Simulation summary

Q: What does HSE06+D3 give for GaClBrI (#11)?
A: The calculated E_gap is 4.22 eV.

Task: estimate the HSE result for La2Rh6BC (Fm-3m) (on the lattice of Sm2Rh6BC).
Answer: calculated E_gap 0.00 eV

Q: What does HSE12s give for MgSe (#136)?
A: The calculated E_gap is 3.67 eV.
As measured, MgSe (zincblende, F-43m) has a band gap of 4.0 eV.

Task: estimate the HSE result for KLi2SbSe3S (#8).
Answer: calculated E_gap 2.25 eV

Task: estimate the GGA-PBEsol result for CaZn2Ag2 (#139).
Answer: calculated E_gap 0.00 eV

Q: What does HSE give for Zr2MgAl (#65) (cell parameters taken from Zr2ZnAl)?
A: The calculated E_gap is 0.00 eV.

Q: What does HSE give for PdTe2 (#58) (cell parameters taken from NiTe2)?
A: The calculated E_gap is 0.00 eV.
Experimentally, unstrained PdTe2 (P-3m1) has a band gap of 0 eV (a metal, no gap).

Q: What does GW (G0W0 from PBE) give for CaMg2Sb2 (#164) (under 6 GPa)?
A: The calculated E_gap is 1.21 eV.

Task: estimate the GGA-PBEsol result for ScTiAu2 (P4/mmm).
Answer: calculated E_gap 0.00 eV

Task: estimate the r²SCAN result for SrPb5Te6 (#12) (cell parameters taken from SrSn5Te6).
Answer: calculated E_gap 1.33 eV

Task: estimate the DD-r²SCANH+SOC result for PtS6F2 (#12) (cell parameters taken from NiS6F2).
Answer: calculated E_gap 2.78 eV

Task: estimate the HSE result for Mg2CdZnO4 (#115) (ε = +1% along [001], all other strain components zero).
Answer: calculated E_gap 2.89 eV